[PBEsol] Ga₅AlN₄As₂ (space group No. 156): calculated energy band gap = 0.0 eV
[EAM (force field)] Co4PtNi2Al (space group R-3m) (remark: without LO-TO splitting): highest optical phonon frequency at Γ = 344 cm-1
[PBEsol] Ni₂CuAg intermetallic (space group No. 38): volume = 12 Å³/atom
[GW (G0W0@PBE)] gallium indium phosphide (GaInP₂) (space group No. 156): calculated energy band gap = 1.5 eV; vs measured: GaInP2 (alloy, F-43m): band gap = 1.9 eV (295 K)
[PBE] indium fluoride (In₂F) (space group No. 164): volume = 22 Å³/atom
[HSE06] 3C-SiC, biaxial ε_∥ = -2%, (111) plane: calculated energy band gap = 2.2 eV; vs measured: unstrained SiC (β (cubic, diamond-type), F-43m): band gap = 2.2 eV
[PBEsol] magnesium cobalt copper carbide (Mg₂Co₃Cu₃C₂) (space group No. 115): volume = 11 Å³/atom
[r2SCAN] calcium chromium molybdenum oxide (Ca₂CrMoO₈) (space group No. 119) (remark: doubtful): calculated minimum direct band gap = 2.883 eV
[MACE-MPA-0 (machine-learned potential)] Sn₂GeSiO₈ (space group No. 10): lowest zone-center optical phonon frequency (negative if imaginary) = 125.9 cm-1
[PBE] Cu2CdSn (space group P-6m2), +2.4% biaxial strain in the (11-20) plane: DOS within ~0.2 eV of E_F = 0.459 states/eV per atom, average band velocity magnitude at E_F = 9.509 10⁵ m/s, average of the two in-plane principal stresses (tension taken as positive) = 0.842 GPa
[PBEsol] CV₂ (space group No. 164): DOS within ~0.2 eV of E_F = 0.538 states/eV per atom, average band velocity magnitude at E_F = 2.162 10⁵ m/s, G_H = 91.82 GPa, VRH Young's modulus = 243.8 GPa, elastic stiffness c11 = 467.0 GPa, elastic stiffness c12 = 139.5 GPa
[PBE+D3(BJ)] lithium indium antimonide (Li₂InSb) (space group No. 123): lowest zone-center optical phonon frequency (negative if imaginary) = 71.72 cm-1